According to r2SCAN+rVV10, NiCuAl₂ (Cmme) has an average volume per atom of 12.4 Å^3/atom.

At the optB88-vdW level, La₅KS₈ (I4̄) shows an average volume per atom of 24.6 Å^3/atom.

At the DFT (PBEsol) level, Hf₅TiRh₈In₂ (P2/m) shows an average volume per atom of 16.5 Å^3/atom.

At the rev-vdW-DF2 level, Cu₃VO₄ (P3̄m1) shows an average volume per atom of 12.5 Å^3/atom.

According to rVV10, 1T-TiTe₂ (+0.5% axial strain in the [112̄0] direction) has an average volume per atom of 28.0 Å^3/atom. Experiment gives unstrained TiTe2 (P-3m1) a volume of 26.76 Å³/atom (diffraction).

According to BLYP, Ti₂PtNiSi₂ (R3m) (-1.2% axial strain in the [112̄0] direction) has an average volume per atom of 16.4 Å^3/atom.

According to r2SCAN+D3(BJ), Bi₂Sb₂Se₃Te₃ (R3̄m) (R3̄m configuration, 20% heteroatomic pairs) has an average volume per atom of 30.8 Å^3/atom.

According to rev-vdW-DF2, Al₂TeSe (P6̄m2) has an average volume per atom of 28.1 Å^3/atom.

According to HSE06 hybrid DFT, PbSiCl₆ (Fm3̄m) has an average volume per atom of 32.9 Å^3/atom.

At the SCAN level, Fe₂Co₃Ge (P3̄m1) shows an average volume per atom of 11.4 Å^3/atom.

According to r2SCAN meta-GGA, Sr₃Mn₂O₅ (Cmmm) has an average volume per atom of 14.1 Å^3/atom.

At the DFT (PBEsol) level, Nb₅Si₃ (I4/mcm) (under 8 GPa) shows an average volume per atom of 15.3 Å^3/atom. Experiment gives Nb5Si3 (I4/mcm) at ambient pressure a volume of 15.91 Å³/atom (diffraction).

According to r2SCAN+D3(BJ), Hf3Br2Cl4 (P3m1) has an average volume per atom of 22.2 Å^3/atom.

According to DFT (PBEsol), SrMg₂Ir₄Si₄ (I4̄2m) (under 2.5 GPa) has an average volume per atom of 17.5 Å^3/atom.

According to r2SCAN meta-GGA, SrCaPd2CuGe3 (P1) (+2% uniaxial strain along [001]) has an average volume per atom of 20.2 Å^3/atom.

According to DFT (PBEsol), In₆AlP₅Sb₂ (R3m) (-1.2% (0001) biaxial strain) has an average volume per atom of 26.7 Å^3/atom.

At the DFT (PBEsol) level, Pt3Co4Ge4 (P3m1) shows an average volume per atom of 13.6 Å^3/atom.

According to PET-OMat-S (machine-learned potential), TiAl3-type Pd₃In (I4/mmm) (-3% (001) biaxial strain) has an average volume per atom of 16.2 Å^3/atom.

According to PET-OMat-S (machine-learned potential), MgFePdPt (Pmm2) has an average volume per atom of 15.0 Å^3/atom.

According to HSE06 hybrid DFT, MoAs (P63/mmc) has an average volume per atom of 15.8 Å^3/atom.

According to PET-MAD-S 1.6 (machine-learned potential), BaZnPb₆ (P4/mmm) has an average volume per atom of 33.6 Å^3/atom.

At the HSE06 hybrid DFT level, Ta₃Pt₂Ni (P2₁/m) shows an average volume per atom of 16.2 Å^3/atom.

According to rev-vdW-DF2, ZrP₂O₆F₂ (P3̄m1) has an average volume per atom of 13.8 Å^3/atom.

At the r2SCAN+rVV10 level, Ni₄In₅ (I4/mmm) shows an average volume per atom of 16.4 Å^3/atom.

According to r2SCAN meta-GGA, SrCuGe (P6₃/mmc) has an average volume per atom of 23.4 Å^3/atom.

At the r2SCAN meta-GGA level, ZrRhAl₅ (P4/mmm) (-2.4% (100) biaxial strain) shows an average volume per atom of 16.2 Å^3/atom.

According to MACE-MPA-0 (machine-learned potential), Fe₅Pt₃ (I4̄m2) (under 6 GPa) has an average volume per atom of 13.2 Å^3/atom.

According to DFT (PBEsol), BaAg₂Pd (Cmcm) (-0.8% (100) biaxial strain) has an average volume per atom of 23.5 Å^3/atom.

According to PET-OMat-S (machine-learned potential), Ac₂O₃ (P3̄m1) (-1% (0001) biaxial strain) has an average volume per atom of 18.4 Å^3/atom. As measured, unstrained Ac2O3 (P-3m1) has a volume of 18.16 Å³/atom (diffraction).

According to HSE06 hybrid DFT, MnCoAl (I4mm) (remark: doubtful) has an average volume per atom of 13.4 Å^3/atom.

According to PET-OMAD-S (machine-learned potential), Al4W2Mo3 (P-3m1) has an average volume per atom of 15.1 Å^3/atom.

At the r2SCAN meta-GGA level, AcLaTl₂Te₃Se (C2/m) shows an average volume per atom of 38.2 Å^3/atom.